When Zn₂HfSnO₆ (R3, #146) (2 + 2 superlattice) is calculated with HSE, the mean atomic volume is 11.4 Å³/atom.

We ran GW (G0W0@r2SCAN) on Cd₃MgS₄ (R3m, #160) and found that its calculated band gap is 2.59 eV.

We ran HSE on SnGeSe₄ (I4̄, #82) (1 + 1 superlattice) and found that its median optical excitation energy is 5.547 eV.

We ran GGA-PBEsol on CrFeCoRu (Pmm2, #25) (4 + 4 superlattice) (remark: doubtful) and found that its avg. distance from Co to its 12 NNs is 2.511 Å.

When BaZnBiH (P3m1) is calculated with RPA@r2SCAN, the ΔH_f is -0.69 eV per atom.

When Fe₄InGa (P3̄m1, #164) (1 + 1 superlattice) is calculated with LDA, the orbital contribution to the magnetic moment of the most magnetic element is 0.049 μB, the ν_H is 0.363, the polycrystalline P-wave velocity is 5.252 km/s, the polycrystalline shear wave velocity is 2.436 km/s and the Debye temperature from elastic constants is 352.3 K.

When Rb₂AgAuC₄ (P4̄m2, #115) (2 + 2 superlattice) is calculated with AK13 (remark: doubtful), the harmonic average of the effective mass of holes over crystal directions is 0.933 m₀.

When FeCo₂Si (Fm3̄m, #225) is calculated with MACE-MPA-0 (machine-learned potential), the ΔH_f is -0.35 eV per atom. As measured, FeCo2Si (Fm-3m) has a formation enthalpy of -154 kJ/mol (powder, 298 K, high-temperature direct synthesis calorimetry).

When an atomically thin sheet of Co₂AsTe₂ (two layers, turned 180°, Te over Co) is calculated with HISS+SOC, the mean density of states in a window of roughly ±0.2 eV centred on E_F is 0.153 states/eV per atom.

When Au₈CuAgIn₂ (Pmma, #51) (2 + 2 superlattice) is calculated with r²SCAN, the avg. distance from Cu to its 10 NNs is 2.836 Å.

When NiSnBi₂ (P3m1, #156) is calculated with r²SCAN, the ρ is 7.990 g/cc, the average nearest-neighbour interatomic distance is 2.653 Å, the length of lattice vector a is 4.272 Å, the cell length c is 7.829 Å and the mean nearest-neighbor distance d_NN(Bi) is 2.566 Å.

We ran r²SCAN on MgPt₂Si₂ (Cmcm, #63) and found that its mean atomic volume is 16.4 Å³/atom.